We ran r2SCAN+rVV10 on Sn₂Ti [Fddd] and found that its total magnetic moment per atom is 0.00 μB/atom.

We ran r²SCAN on Be₂FeTi [Fm3̄m] and found that its D_calc is 4.63 g/cc, its energy above the lowest-energy combination of other phases is 166 meV/atom, its E_coh is 4.35 eV per atom and its density of states at the Fermi level is 0.37 per eV per atom.

We ran r²SCAN on MgPbO₃ [R3c] and found that its bulk modulus is 135 GPa.

We ran r²SCAN on Pd₃Ca₂Li [R3̄m] and found that its average volume per atom is 18.6 Å3/atom.

When Lu3Fe7Co2 [R-3m] is calculated with r²SCAN, the G is 69 GPa and the tensile modulus is 174 GPa.

We ran r²SCAN on Rh₂Ti [Cmmm] and found that its total magnetic moment per atom is 0.00 μB/atom.

We ran r²SCAN on NaGdSe2 [R-3m] and found that its average volume per atom is 26.1 Å3/atom.

When Sr26ScO27 [Fm-3m] is calculated with r²SCAN, the G is 60 GPa and the tensile modulus is 149 GPa.

We ran r2SCAN+rVV10 on MoY₂Te₃O₁₂ [Pnma] and found that its average volume per atom is 13.9 Å3/atom. When it is measured, the volume is 13.95 Å³/atom (298 K, diffraction).

When the (10-1) surface of Ca2CoRu3B4 [C2] (no spin) is calculated with r²SCAN, the work function φ is 4.32 eV.

We ran GGA-PBEsol on Ga₂Ti [I4₁/amd] and found that its ΔHf is -0.50 eV per atom.

When the (0001) surface of WCo7 [P-6m2] is calculated with r²SCAN, the fluorine adsorption energy calculated with the r²SCAN functional is -1.618 eV.

We ran r²SCAN on the (011) surface of AgNiY [Cmcm] (non-spin-polarized) and found that its work function φ is 3.47 eV.

When AuPb₁₅K₈Cs₈Cl₄₈ [P1] is calculated with HSE, the calculated VBM–CBM gap is 1.23 eV.

When Al₃Fe₄Ge [P4/mmm] is calculated with r²SCAN, the D_calc is 6.35 g/cc, the energy above the lowest-energy combination of other phases is 127 meV/atom, the E_coh is 4.24 eV per atom and the density of states at the Fermi level is 0.63 per eV per atom.

We ran r²SCAN on the (110) surface of Ag2MgSiSe3S [Pc] and found that its specific surface energy is 0.29 J m⁻².

We ran r2SCAN+rVV10 on PtSe₂ (platinum diselenide) [R3̄m] and found that its bulk modulus is 43 GPa.

We ran r²SCAN on RuCrV₄ [P3m1] and found that its G is 82 GPa and its tensile modulus is 222 GPa.

We ran r²SCAN on Ba2GeN [Pnma] (remark: the magnetic order is undecided) and found that its total magnetic moment per atom is 0.08 μB/atom.

When Hf₅K₄O₁₂ [P3̄m1] is calculated with HSE, the calculated minimum direct energy gap is 4.73 eV and the calculated fundamental gap including spin–orbit effects is 4.73 eV.

When zinc-blende CdTe [F-43m] is calculated with r2SCAN+rVV10, the ΔHf is -0.52 eV per atom. Experimentally, it has a formation enthalpy of -92.5 kJ/mol (single crystal, 298 K).

When AgDyTe₂ [P4̄2₁m] is calculated with HSE (remark: without spin-orbit coupling), the valence-band Nv*K* at the HSE06 level is 0.9, the HSE06 hole effective mass along the lightest direction is 0.36 m0, the HSE06-calculated hole mass mh along the highest-mass direction is 0.49 m0, the minimum vertical separation between the two highest valence bands near the VBM (HSE06) is 0.13 eV, the assured hole complexity factor calculated with the HSE06 hybrid functional is 0.9 and the assured HSE06 hole DOS effective mass is 0.42 m0.

When FeNiCsF₆ [Imma] is calculated with r2SCAN+U, the ΔHf is -2.69 eV per atom.

When Tb4TeS3 [P63/mmc] is calculated with r²SCAN, the D_calc is 7.72 g/cc, the energy above the lowest-energy combination of other phases is 0 meV/atom and the density of states at the Fermi level is 0.32 per eV per atom.